DFT results

Rb2Au12Sn7 in P-6 | DFT (r2SCAN) | volume: 23 Å³/atom
orthorhombic Ta2NbRh3 in Pmma | DFT (r2SCAN) | volume: 16 Å³/atom
Bi2MnScO6 in C2/c | r2SCAN+U | volume: 13 Å³/atom
Ho5BeS4 in I4/m | r2SCAN+rVV10 | volume: 21 Å³/atom
Fe7Ni5 in P4/mmm | DFT (r2SCAN) | volume: 11 Å³/atom
NaLaMgTeO6 in P21/m | r2SCAN+rVV10 | volume: 12 Å³/atom
α-gallium germanium telluride | optB86b-vdW | volume: 28 Å³/atom
orthorhombic CdGa4Sb4Se in Imm2 | HSE06+D3 | volume: 28 Å³/atom
triclinic Ag15CuCd8Si8S32 in P1 | r2SCANh | volume: 22 Å³/atom
tetragonal SrPdF4 in I4/mcm | r2SCAN+rVV10 | volume: 15 Å³/atom
orthorhombic NiRh2Te2 in Ibam | DFT (r2SCAN) | volume: 17 Å³/atom
cubic TiCoBi in F-43m | r2SCAN+rVV10 | volume: 18 Å³/atom
orthorhombic BaMg2S3 in Immm | r2SCAN+rVV10 | volume: 23 Å³/atom
Y2GaC in P63/mmc | DFT (r2SCAN) | volume: 22 Å³/atom
monoclinic AgCuSe4 in P2_1/m | rev-vdW-DF2 | volume: 22 Å³/atom
Cu2HgO4 in I41/a | r2SCAN+rVV10 | volume: 11 Å³/atom
HfFeP in Pnma, no spin | r2SCAN+rVV10 | volume: 13 Å³/atom
orthorhombic TlCdHfF7 in Cmcm | PBE0 | volume: 16 Å³/atom
triclinic Y7Cu3Te12 in P1 | DFT (r2SCAN) | volume: 31 Å³/atom
cubic Cr12Rh17 in I-43m | DFT (r2SCAN) | volume: 13 Å³/atom
K3Nb(O2)4 in I-42m | hybrid DFT (HSE06) | volume: 16 Å³/atom
hexagonal Nb5N6 in P6_3/mcm | revTPSS | volume: 11 Å³/atom; vs experimental value: volume 11.02 Å³/atom (diffraction)
trigonal Fe6Ga2Al in P-3m1 | DFT (r2SCAN) | volume: 12 Å³/atom
monoclinic zinc molybdate in P2/c | DFT (r2SCAN) | volume: 11 Å³/atom; vs experimental value: ZnMoO4 (P-1): volume 14.27 Å³/atom (diffraction)
B2 ScPt in Pm-3m | r2SCAN+rVV10 | volume: 18 Å³/atom; vs experimental value: volume 17.45 Å³/atom (diffraction)
tetragonal ordered Mg0.75Hg0.25S in I-42m | hybrid DFT (HSE06) | volume: 23 Å³/atom
tetragonal RbLaSe4 in P4/nbm | r2SCAN+rVV10 | volume: 30 Å³/atom
monoclinic SrLaMgSbO6 in Pc | DFT (r2SCAN) | volume: 13 Å³/atom
triclinic Bi7Zn16InV8O48 in P1 | DFT (r2SCAN) | volume: 13 Å³/atom
rhombohedral La2N in R-3m | DFT (r2SCAN) | volume: 27 Å³/atom
tetragonal Er5Pt2Bi in I4/mcm | r2SCAN+rVV10 | volume: 25 Å³/atom
orthorhombic ZnAlAsSe in Pmm2 | r2SCAN+rVV10 | volume: 23 Å³/atom